DFT results

Q: What does PET-OMAD-S (machine-learned potential) give for ZnPdLa₂ (Amm2) (remark: doubtful: it relaxed to a cell whose proportions differ from the given one's by over 8%)?
A: The lowest zone-centre optic mode frequency (negative when imaginary) is 71.25 cm-1.

Q: What does HSE06 give for Ti2VC2Si (P-6m2)?
A: The ΔEf is -0.88 eV per atom.

Q: What does GGA-PBEsol give for Sr4Ag3AuP2Sb2 (Imm2)?
A: The electronic DOS in a window of about ±0.4 eV centered on the Fermi energy is 0.165 states/eV per atom, the VRH shear modulus G is 32.49 GPa, the Hill-averaged Young's modulus is 81.71 GPa, the largest normal-mode wavenumber at the simulation cell's Brillouin-zone center is 236.8 cm-1, the formation energy referenced to the P-6m2 phases of Sr₂Ag₂PSb and Sr₂Au₂PSb is 2.331 meV atom⁻¹ and the Poisson's ratio (Voigt–Reuss–Hill average) is 0.257.

Q: What does GGA-PBEsol give for RhRu (P4/nmm)?
A: The electrical resistivity at 300 K is 8.0 μΩ·cm.

Task: estimate the SevenNet-0 (machine-learned potential) result for TaIrO₄ (I4₁md).
Answer: cell volume per atom 11.7 Å^3/atom

Q: What does HSE06 give for CdFr₂H₄ (I4/mmm) (in the unit cell of Fr₂MgH₄)?
A: The computed bandgap is 2.42 eV.

Q: What does CAM-B3LYP give for InSc₂Y₂N₅ (Immm)?
A: The computed bandgap is 4.95 eV.

Task: estimate the LDA result for AgCuCdSiTe4 (I-4) (+2% biaxial strain in the (110) plane).
Answer: cell volume per atom 28.7 Å^3/atom

Task: estimate the GGA-PBEsol result for CoInF₆ (R-3).
Answer: cell volume per atom 13.4 Å^3/atom

Q: What does SCAN+rVV10 give for CdNaCsSe₂ (I-4m2)?
A: The cell volume per atom is 30.1 Å^3/atom.

Task: estimate the r2SCAN+D4+SOC result for ordered Cd₀.₅Hg₀.₅S₀.₈₇₅Se₀.₁₂₅ (P3m1).
Answer: ΔEf -0.55 eV per atom

Task: estimate the OFR2 result for CuPt (P4mm).
Answer: cell volume per atom 13.3 Å^3/atom

Task: estimate the rev-vdW-DF2 result for SnTiS₂Se₂ (P-3m1).
Answer: ΔEf -0.83 eV per atom

When unstrained SiS2 (I-42d) is measured, the volume is 21.34 Å³/atom (diffraction).
Q: What does PET-OMAD-S+D3(BJ) (machine-learned potential) give for CdI2-type SiS₂ (P-3m1) (uniaxial strain ε = +1% along [11-20])?
A: The cell volume per atom is 16.8 Å^3/atom.

Task: estimate the LDA result for LaSc (P4/nmm).
Answer: cell volume per atom 27.5 Å^3/atom

Task: estimate the MACE-MPA-0 (machine-learned potential) result for Ni₅CoSc₂B₄ (Cmmm).
Answer: elastic Debye temperature θD 653.6 K

Q: What does PET-OMAD-S (machine-learned potential) give for VTaSi₂As₂ (P4mm)?
A: The ΔEf is -0.55 eV per atom.

Task: estimate the r2SCAN+rVV10 result for ordered Hf₀.₅Ti₀.₅Se₂ (C2/m).
Answer: lowest zone-centre optic mode frequency (negative when imaginary) -61.48 cm-1

Task: estimate the HSE06 result for ilmenite-type MgSiO₃ (applied [11-20]–[0001] shear of +6.75%).
Answer: average nearest-neighbor distance ⟨dNN⟩ 1.796 Å, minimum distance from Si to its nearest neighbors 1.756 Å and longest Si–neighbour distance in the first coordination sphere 1.857 Å

Task: estimate the r2SCAN+rVV10 result for ordered MoS₀.₇₅Se₀.₂₅Te (P3m1).
Answer: unit cell dimension a 3.361 Å, c 26.82 Å, calculated density 6.766 g cm⁻³, average nearest-neighbor distance ⟨dNN⟩ 2.579 Å, minimum distance from S to its nearest neighbors 2.444 Å and longest S–neighbour distance in the first coordination sphere 2.452 Å

Q: What does PET-MAD-S 1.6 (machine-learned potential) give for In₃B₄P₄As₃ (R3m) (remark: without LO-TO splitting)?
A: The highest-frequency Γ mode without LO–TO splitting is 819 cm-1.

Q: What does HSE06 give for Zn₃Mg₃S₂Se₄ (Cm)?
A: The cell volume per atom is 23.6 Å^3/atom.

Q: What does rSCAN give for SnGeSi (P-3m1)?
A: The electronic DOS in a window of about ±0.2 eV centered on the Fermi energy is 0.023 states/eV per atom.

Task: estimate the HISS result for Ga₅NAs₄ (I-4).
Answer: cell volume per atom 19.5 Å^3/atom

Q: What does BEEF-vdW give for HgSnAsSb (R3m)?
A: The cell volume per atom is 34.2 Å^3/atom.

Task: estimate the vdW-DF2 result for SnCu₂Br₆ (R-3) (under 2 GPa pressure).
Answer: cell volume per atom 28.2 Å^3/atom

Task: estimate the GGA-PBEsol result for InNi₄Sb (C2/m).
Answer: electronic DOS in a window of about ±0.2 eV centered on the Fermi energy 0.653 states/eV per atom

Task: estimate the rVV10 result for GeSbTe₃ (P2₁/m) (under 1 GPa pressure).
Answer: cell volume per atom 31.1 Å^3/atom

Q: What does GGA-PBEsol give for Ga₂Mn₂Ge (P-3m1)?
A: The ΔEf is -0.13 eV per atom.

Q: What does r²SCAN give for CoNb₂ (I4/mcm)?
A: The electronic DOS in a window of about ±0.2 eV centered on the Fermi energy is 0.862 states/eV per atom, the ħω_p (directional average) is 3.668 eV, the Drude ħω_p (ab-plane component) is 3.655 eV, the Drude plasma energy ħω_p along the c axis is 3.694 eV, the ρ0λ averaged over transport directions is 12.76 10⁻¹⁶ Ω m² and the basal-plane ρλ is 13.41 10⁻¹⁶ Ω m².

Task: estimate the r²SCAN result for In₆PSb₅ (C222).
Answer: unit cell dimension a 6.447 Å, cell parameter along the b axis 19.31 Å, c 6.448 Å, calculated density 5.497 g cm⁻³, average nearest-neighbor distance ⟨dNN⟩ 2.735 Å and minimum distance from In to its nearest neighbors 2.613 Å

Task: estimate the SevenNet-l3i5 (machine-learned potential) result for Pd₂ZrMg (P4/mmm).
Answer: VRH shear modulus G 15.04 GPa, Hill-averaged Young's modulus 42.91 GPa, c11 96.66 GPa, c12 90.52 GPa, c13 107.5 GPa and c33 153.8 GPa